r2SCAN predicts that TaBGe2 (P3m1) (remark: without LO-TO splitting) has a maximum zone-center phonon frequency (no LO-TO splitting) of 561 1/cm.

SCAN gives SrFe2OS2 (Pmmn) a highest spin magnetic moment among all atomic sites of 3.461 μ_B. Experiment gives it an ordered moment of 3.31 μB (for Fe, 10 K, neutron powder diffraction).

PBEsol gives HgZnSe2 (P3m1) (-1.2% uniaxial strain along [1-100]) an avg. transverse strain ε_T of 0.407 %.

r2SCAN+SOC predicts that HfTiN (Cmmm) (+1.2% uniaxial strain along [010]) has a mean density of states in a window of roughly ±0.2 eV centred on E_F of 0.420 states/eV per atom.

PBEsol predicts that PdAu (R-3m) (-0.5% biaxial strain in the (10-10) plane) has a volume per atom of 16 Å³ per atom.

LAK predicts that TiSi2GeO8 (P-1) (at 12 GPa) has a directionally averaged hole effective mass (harmonic mean) of 1.455 m_e.

PET-OMat-S (machine-learned potential) predicts that Co3Ni2Si10 (R-3m) (-1% uniaxial strain along [1-100]) has an elastic strain energy of 0.658 meV/atom and a uniaxial stress (tension positive) of -1.682 GPa.

GW (G0W0 from PBE) predicts that InAlPSb (Pmm2) has a theoretical lowest direct bandgap of 0.698 eV.

HSE06 gives zirconium titanate (P-4m2) (at 12 GPa) a theoretical VBM–CBM gap of 4.0 eV. In the lab, ZrTiO4 (alloy, Pbcn) at ambient pressure shows a band gap of 3.65 eV (diffuse reflectance at room temperature).

HSE06@PBE gives AlBN2 (P-3m1) a theoretical VBM–CBM gap of 3.4 eV.

PBE gives LaPt5 (P6/mmm) a volume per atom of 19 Å³ per atom. Measurements on it find a volume of 18.42 Å³/atom (diffraction).

PBEsol gives RhPt (R-3m) (-0.8% biaxial strain in the (0001) plane) (remark: without LO-TO splitting) a maximum zone-center phonon frequency (no LO-TO splitting) of 233 1/cm.

LDA predicts that NbSi (Cmmm) has a volume per atom of 15 Å³ per atom.

r2SCAN predicts that Cs2InSbBr6 (Fm-3m) (-1% biaxial strain in the (111) plane) has a theoretical VBM–CBM gap of 0.2 eV.

MACE-MPA-0+D3(BJ) (machine-learned potential) predicts that sodium metaphosphate (R-3c) has a heat of formation of -1.9 eV atom⁻¹. In the lab, NaPO3 (phase not stated) shows a formation enthalpy of -1207 kJ/mol (298.15 K).

PBEsol predicts that Fe2Co3Ni3 (P-4m2) (+1.5% biaxial strain in the (001) plane) has a volume per atom of 11 Å³ per atom.

GFN1-xTB (tight binding) predicts that W2Mo2S3Se5 (P3m1) (+0.75% biaxial strain in the (0001) plane) has a volume per atom of 19 Å³ per atom.

PBE gives CdNi3O4 (Pm-3m) (-0.5% uniaxial strain along [111]) a mean density of states in a window of roughly ±0.2 eV centred on E_F of 0.223 states/eV per atom.

PBEsol gives Ba3ZrHf2O9 (P4/mmm) a heat of formation of -3.5 eV atom⁻¹.

CHGNet 0.3.0 (machine-learned potential) gives SnSiO4 (Cmmm) a lowest optical phonon frequency at Γ (imaginary shown as negative) of 118.3 1/cm.

PBE gives WCu (Pm-3m) a theoretical VBM–CBM gap of 0.0 eV.

r2SCAN predicts that ZrTi3O8 (P2/m) (-1% biaxial strain in the (010) plane) has a volume per atom of 11 Å³ per atom.

PBE gives LaBiAl2O6 (R32) a theoretical lowest direct bandgap of 2.785 eV.

PBEsol predicts that Ti4C3N (R-3m) (+1.5% biaxial strain in the (0001) plane, other dimensions held) has a theoretical VBM–CBM gap of 0.0 eV.

vdW-DF2 gives Ni3Sn3In (Cm) a mean density of states in a window of roughly ±0.2 eV centred on E_F of 0.608 states/eV per atom.

LDA predicts that GeSi4C (Imm2) (+1% uniaxial strain along [001]) has a first-shell Ge bond distance (max.) of 2.328 angstrom and an avg. transverse strain ε_T of -0.290 %.

SCAN gives NbSnS4 (C2/m) (remark: doubtful: it includes the strain energy of another functional's geometry) a heat of formation of -0.7 eV atom⁻¹.

HSE06 predicts that cubic cerium dioxide (-1% uniaxial strain along [110]) has a theoretical lowest direct bandgap of 3.571 eV. Experimentally, unstrained CeO2 (cubic fluorite, Fm-3m) has a smallest direct gap of 3.27 eV (powder, UV-vis absorption).

PET-MAD-S 1.6 (machine-learned potential) gives InBTeF4 (F-43m) a volume per atom of 15 Å³ per atom.

optB88-vdW gives hafnium ditelluride (P-3m1) a volume per atom of 32 Å³ per atom.

r2SCAN predicts that Ba3Ru2O7 (I4/mmm) (remark: doubtful: it includes the strain energy of another functional's geometry) has a heat of formation of -2.2 eV atom⁻¹.

LDA predicts that Hf2WMoO8 (Cmmm) has a volumetric mass density of 9.079 g/cm^3, a mean distance to the closest neighbouring atom of 1.994 angstrom, a cell parameter a of 6.706 angstrom, a unit cell dimension b of 6.824 angstrom, a unit cell dimension c of 6.113 angstrom and a mean Mo-site bond distance (CN = 6) of 2.070 angstrom.